{"formula": "NiVB", "sg": "Pnma", "xc": "r²SCAN", "formation energy [eV/atom]": -0.58}
{"formula": "Si28C3O", "sg": "I-43m", "case": "without spin polarization", "xc": "B3LYP", "formation energy [eV/atom]": 0.18}
{"formula": "antiperovskite CdNi3C", "xc": "r²SCAN", "formation energy [eV/atom]": 0.02}
{"formula": "Ru2Ra2O7", "sg": "R-3m", "xc": "r²SCAN", "formation energy [eV/atom]": -1.59}
{"formula": "Sc2SiTe", "sg": "R-3m", "xc": "r²SCAN", "formation energy [eV/atom]": -1.07}
{"formula": "PbSe2", "sg": "I4/mcm", "xc": "GGA-PBEsol", "formation energy [eV/atom]": -0.32}
{"formula": "orthorhombic Cu2BaSe2", "xc": "r²SCAN", "formation energy [eV/atom]": -1.05}
{"formula": "CuTi2", "sg": "I4/mmm", "xc": "r2SCAN+rVV10", "formation energy [eV/atom]": -0.12, "expt.": "formation enthalpy = -24.6 kJ/mol (calorimetry)"}
{"formula": "ordered CuAlSe0.5S1.5", "sg": "C2", "xc": "r²SCAN", "formation energy [eV/atom]": -0.91}
{"formula": "Pb2SeBr2", "sg": "P-3m1", "xc": "r2SCAN+rVV10", "formation energy [eV/atom]": -0.87}
{"formula": "scheelite-type MoCaO4", "xc": "r2SCAN+rVV10", "formation energy [eV/atom]": -2.79, "expt.": "formation enthalpy = -1541.4 kJ/mol (single crystal, 298 K)"}
{"formula": "Y6Ir5", "sg": "Immm", "xc": "r²SCAN", "formation energy [eV/atom]": -0.85}
{"formula": "Sc5O", "sg": "C2/c", "xc": "r²SCAN", "formation energy [eV/atom]": -0.98}
{"formula": "La2NiO4", "sg": "Cmce", "xc": "HSE06", "formation energy [eV/atom]": -2.92}
{"formula": "CuCa", "sg": "P21/m", "xc": "r²SCAN", "formation energy [eV/atom]": -0.11}
{"formula": "Ruddlesden-Popper SnBa2O4", "xc": "r²SCAN", "formation energy [eV/atom]": -2.58}